{"formula": "MgZn2-type ZrOs2", "case": "biaxially strained by +1.2% in the (0001) plane", "xc": "DFT-r2SCAN", "volume [Å3/atom]": 17, "experiment": "unstrained ZrOs2 (P63/mmc): volume = 16.57 Å³/atom (diffraction)"}
{"formula": "Al2PAs", "sg": "R3m, no. 160", "case": "-1.5% [0001] uniaxial strain", "xc": "DFT (LDA)", "volume [Å3/atom]": 21}
{"formula": "Mg4PdZn", "sg": "C2/m, no. 12", "case": "+1% [010] uniaxial strain", "xc": "DFT-PBE", "volume [Å3/atom]": 19}
{"formula": "MgMn6Sn6", "sg": "P6/mmm", "case": "no spin", "xc": "DFT-PBEsol", "volume [Å3/atom]": 16}
{"formula": "InGa3Se2S2", "sg": "P3m1", "case": "-1.5% biaxial strain in the (0001) plane", "xc": "optB88-vdW", "volume [Å3/atom]": 25}
{"formula": "Cu2InScO4", "sg": "P-31m, no. 162", "case": "+1.5% [0001] uniaxial strain", "xc": "DFT-PBE", "volume [Å3/atom]": 14}
{"formula": "matlockite-type SrFCl", "xc": "rev-vdW-DF2", "volume [Å3/atom]": 20, "experiment": "volume = 19.74 Å³/atom (diffraction)"}
{"formula": "indium bismuthide", "sg": "P63/mmc, no. 194", "xc": "SevenNet-0 (machine-learned potential)", "volume [Å3/atom]": 32, "experiment": "InBi (P4/nmm): volume = 29.88 Å³/atom (diffraction)"}